Simulation summary

compound  symmetry  system  method  remark  volume [Å³ per atom]  measured
MnCo<sub>2</sub>Pd<sub>5</sub>  Cmmm  -  SevenNet-0 (machine-learned potential)  -  14.3  -
Fe<sub>6</sub>C<sub>3</sub>N<sub>2</sub>  R-3m  -  PBEsol  -  8.9  -
PdAu  R-3m  (11-20)-plane biaxial strain: +3%  PBEsol  -  16.2  -
HfSb  P6<sub>3</sub>/mmc  -  r2SCAN  -  24.2  -
Co<sub>2</sub>Al<sub>3</sub>  P-3m1  (11-20)-plane biaxial strain: +2%  PBEsol  -  13.6  -
Zr<sub>5</sub>Al<sub>2</sub>C<sub>3</sub>  R-3m  -  HSEsol  -  16.1  -
Ta<sub>3</sub>Ti<sub>3</sub>WIr<sub>5</sub>  Cmm2  at p = 2.5 GPa  PBEsol  -  15.1  -
FrMnSb  P4/nmm  -  SOGGA  -  32.4  -
cinnabar (HgS)  -  (11-20)-plane biaxial strain: -0.75%  rev-vdW-DF2  -  24.4  unstrained HgS (P3221): volume 23.55 Å³/atom (diffraction)
MgHfN<sub>2</sub>  P3m1  (11-20)-plane biaxial strain: -1%  HSE06  -  12.2  -
CrPt<sub>2</sub>  Cm  -  r2SCAN  doubtful  15.2  -
PbSn<sub>3</sub>TeSe<sub>3</sub>  Amm2  -  PBEsol  -  28.2  -